Calculated properties

Ba4NiAgO8 in Cmmm, -1% uniaxial strain along [100]; PBEsol; magnetization M 0.05 μ_B/atom
trigonal PtSn2V2S10 in P-3m1; r2SCAN+D3(BJ); magnetization M 0.13 μ_B/atom
TaFePt2 in I4/mmm, spins up-up-down; r²SCAN; magnetization M 0.22 μ_B/atom
orthorhombic Cr2P in Pnma; PBEsol+SOC; magnetization M 0.32 μ_B/atom
MnNi2Al5 in I4/mmm; SCAN; magnetization M 0.33 μ_B/atom
Ti3Si5C8 in P3m1; r2SCAN+rVV10; magnetization M 0.05 μ_B/atom
NiFe in Pm-3m; optB86b-vdW; magnetization M 1.69 μ_B/atom [experimental value: NiFe (alloy, Fm-3m): saturation moment per atom = 1.64 μB (magnetic induction)]
Ti2WMoCo8 in P3m1, at 6 GPa; PBEsol; magnetization M 0.35 μ_B/atom
tetragonal CoNiAgAl3 in P4mm; TM; magnetization M 0.10 μ_B/atom
L12 VPd3, (001) plane strained biaxially by +1%; WC; magnetization M 0.32 μ_B/atom
orthorhombic TiCo6Ge5 in Cmmm; r²SCAN; magnetization M 0.47 μ_B/atom
trigonal Ba3Mn2FeO9 in P3m1, (0001) plane strained biaxially by +1.5%; BEEF-vdW; magnetization M 0.27 μ_B/atom
VW3S2Se6 in P-6m2; v2-sregTM; magnetization M 0.08 μ_B/atom
SrEu2Al6Ge6 in P-31m; r²SCAN; magnetization M 0.92 μ_B/atom
CaInVF6 in P312, +2% uniaxial strain along [0001], other dimensions held; r²SCAN; magnetization M 0.22 μ_B/atom
CoNi3Cu2 in P3m1, +2.4% uniaxial strain along [11-20], other dimensions held; mBEEF; magnetization M 0.63 μ_B/atom